DFT results

Task: estimate the r2SCAN result for ZrTiVN3 (P3m1, no. 156) (uniaxial [1-100] strain of -1.6%).
Answer: density of states within about 0.2 eV of the Fermi level 0.490 states/eV per atom, energy relative to the unstrained cell 3.207 meV/atom and uniaxial stress, positive in tension -6.252 GPa

Q: What does GFN1-xTB (tight binding) give for a two-dimensional (2D) nanosheet of Zr2Se3S (strained +3% along both in-plane axes)?
A: The energy relative to the unstrained cell is 14.51 meV/atom and the mean in-plane stress, positive in tension is 1.711 N/m.

Q: What does HSE06@PBE give for Mo4S7Se (P3m1, no. 156) (-4.5% isotropic strain within the (0001) plane)?
A: The calculated smallest direct gap is 1.992 eV.

Task: estimate the GW (G₀W₀@LDA) result for Mg3Sb2 (trimagnesium diantimonide) (P-3m1, no. 164).
Answer: calculated band gap 0.4 eV
Experiment gives it a band gap of 0.82 eV (α, 298 K).

Q: What does revPBE give for Lu2LaAlO6 (I4/m, no. 87)?
A: The calculated smallest direct gap is 2.446 eV.

Q: What does PBE give for AlVO4 (aluminum orthovanadate) (P-421m, no. 113) (remark: doubtful: it includes the strain energy of another functional's geometry)?
A: The energy of formation is -2.4 eV/atom.

Q: What does PBE+U give for Gd2TiO2S3 (Pbam, no. 55)?
A: The volume is 22 Å³/atom.

Q: What does BLYP give for TiCrS2 (P-3m1, no. 164)?
A: The net moment is 1.0 μB/atom.

Q: What does optB88-vdW give for a two-dimensional (2D) nanosheet of ZrMoS4?
A: The work function is 6.2 eV.

Q: What does PBEsol give for CuAgCl2 (P-4m2, no. 115) (remark: without LO-TO splitting)?
A: The top optical phonon is 240 cm-1.

Q: What does WC give for BeTe (beryllium telluride) (F-43m, no. 216) (remark: doubtful: it includes the strain energy of another functional's geometry)?
A: The energy relative to the wurtzite structure is -4.42 meV/atom.

Task: estimate the PBE+D3(BJ) result for Sc2Te3 (R-3m).
Answer: energy of formation -1.2 eV/atom

Q: What does r²SCAN+D3(BJ) give for PtSeS (P3m1, no. 156) (-1.5% isotropic strain within the (0001) plane)?
A: The lattice constant a is 3.580 Å, the lattice constant c is 16.11 Å, the density is 8.529 g/cm³, the mean distance to the nearest neighbour is 2.435 Å, the shortest distance from S to its first shell of neighbours is 2.393 Å and the longest distance from S to its first shell of neighbours is 2.402 Å.

Q: What does PET-OMat-S (machine-learned potential) give for a two-dimensional (2D) nanosheet of MoS2 (molybdenum(IV) sulfide)?
A: The mean in-plane Young's modulus of the sheet is 115.9 N/m.

Q: What does rSCAN give for anatase (titania) (at a pressure of 3 GPa)?
A: The calculated band gap is 2.5 eV.
As measured, TiO2 (anatase, I41/amd) at ambient pressure has a band gap of 3.2 eV.

Task: estimate the PBEsol result for monoclinic tungstic oxide (P21/c, no. 14) (-1% isotropic strain within the (001) plane).
Answer: energy relative to the unstrained cell 0.653 meV/atom and mean in-plane stress, positive in tension -0.540 GPa